Simulation summary

compound; space group; system; method; remark; result; experiment
Mn2Co3Ga; Cmmm; -; PBEsol; -; average volume per atom 11.2 Å³ per atom; -
LiO; P42/mnm; at 12 GPa; r2SCAN+D3(BJ)-ATM; without LO-TO splitting; ω_max(Γ) 895 cm-1; LiO (P63/mmc) at ambient pressure: highest zone-centre phonon 790 cm⁻¹ (powder, Raman)
ZrCaN2; R-3m, No. 166; pressurized to 4.5 GPa; r2SCAN+rVV10; -; calculated lowest direct bandgap 1.388 eV; -
AlSiCN; P3m1, No. 156; (11-20) in-plane biaxial strain of +3%; r²SCAN; -; strain perpendicular to the (11-20) plane -1.032 %; -
KNa2ZnH5; Immm; -; r2SCAN+D4; -; direction-averaged hole mass mh (harmonic mean) 0.516 m_0; -
CsHS3; P21, No. 4; -; TPSS; -; calculated lowest direct bandgap 2.124 eV; -
RhMoZrHf; P4mm, No. 99; -; SevenNet-0 (machine-learned potential); -; B0 171 GPa; -
1T-VSe2; P-3m1; -; HSEsol; -; net magnetization 0.34 μ_B/atom; -
AlSc2N3; I4/mmm, No. 139; +2.25% uniaxial deformation along [001]; QSGW; -; calculated lowest direct bandgap 2.012 eV; -
Pb4GeTe5; Immm, No. 71; -; r²SCAN; doubtful; direction-averaged hole mass mh (harmonic mean) 0.111 m_0; -
Cu2CaSiS4; I-42m, No. 121; +1.6% uniaxial deformation along [100]; SevenNet-l3i5 (machine-learned potential); -; "strain energy 0.589 meV/atom; uniaxial stress (tension positive) 0.612 GPa"; -
CuAl2-type FeGe2; -; -0.8% uniaxial deformation along [001]; TM; -; "DOS near EF (about ±0.2 eV) 0.401 states/eV per atom; spin polarization around the Fermi energy -2.35 %; max. atomic spin moment ms 1.460 Bohr magnetons"; unstrained FeGe2 (tetragonal Al2Cu type, I4/mcm): ordered moment 1.2 μB (for Fe)
AuPdPtLa; Pmmm, No. 47; -; TPSS; -; average volume per atom 19.3 Å³ per atom; -
ZnNiRuY2; Imm2, No. 44; (001) in-plane biaxial strain of +1%; HSE06; -; average volume per atom 19.4 Å³ per atom; -
Cd3ZnSe4; Amm2; -; r²SCAN; -; calculated electronic band gap 1.09 eV; -
TlCsI2; R3m, No. 160; -; LDA; -; average volume per atom 44.4 Å³ per atom; -
delafossite YCuO2; R-3m; -; LDA; -; calculated lowest direct bandgap 2.694 eV; -
NaAu2AlF6; R-3; on the lattice of NaAg2AlF6; r²SCAN; -; "average nearest-neighbour interatomic distance 1.970 angstrom; avg. NN distance at the Au site (3 neighbors) 2.393 angstrom"; -
InAgGeS4; I-4, No. 82; -; PBEsol; -; enthalpy of formation -0.41 eV atom⁻¹; -
TeSe2; C2/m, No. 12; +1% uniaxial deformation along [001]; optB88-vdW; -; "strain energy 0.384 meV/atom; uniaxial stress (tension positive) 0.442 GPa"; -
B5N3PAs; Imm2, No. 44; (100) in-plane biaxial strain of +1.5%; PBEsol; without LO-TO splitting; ω_max(Γ) 1001 cm-1; -
Tl2H2I3Br; Fmm2, No. 42; (001) in-plane biaxial strain of -1%; PET-MAD-S 1.6 (machine-learned potential); -; average volume per atom 32.0 Å³ per atom; -
Al2GaAs2P; Cm, No. 8; -; rev-vdW-DF2; -; enthalpy of formation -0.48 eV atom⁻¹; -
ICl3; P-1, No. 2; pressurized to 2 GPa; HISS; -; calculated electronic band gap 3.18 eV; -
V5TiSb2; P-4m2, No. 115; -; optB86b-vdW; -; average volume per atom 15.2 Å³ per atom; -
YAu5; P-62m; -; optB88-vdW; -; average volume per atom 19.5 Å³ per atom; -
Sr4PBiO; I4mm, No. 107; -; r²SCAN; -; "ρ 4.890 g/cm^3; average nearest-neighbour interatomic distance 2.757 angstrom; unit-cell edge length a 4.885 angstrom; cell parameter along the c axis 17.26 angstrom; Sr-site bond distance averaged over the first neighbor shell 2.556 angstrom"; -
Cu2HgSnSe2Te2; Fmm2; -; PBEsol; -; enthalpy of formation -0.17 eV atom⁻¹; -
GaAgSe2O8; C2/m, No. 12; -; DD-PBE0; -; calculated electronic band gap 4.45 eV; -
ZrBi2CaO6; R-3, No. 148; -; r²SCAN; -; calculated lowest direct bandgap 3.142 eV; -
BN; Fmm2, No. 42; (010) in-plane biaxial strain of +2%; HSE06; -; calculated lowest direct bandgap 5.733 eV; BN (hexagonal (layered), P63/mmc): smallest direct gap 6.42 eV (film, 300 K, photocurrent excitation spectroscopy)
IrBaGe; P4/nmm, No. 129; +3% (001) biaxial strain, out-of-plane dimension fixed; SevenNet-0 (machine-learned potential); -; "strain energy 6.118 meV/atom; average of the two in-plane principal stresses (tension taken as positive) 1.162 GPa"; -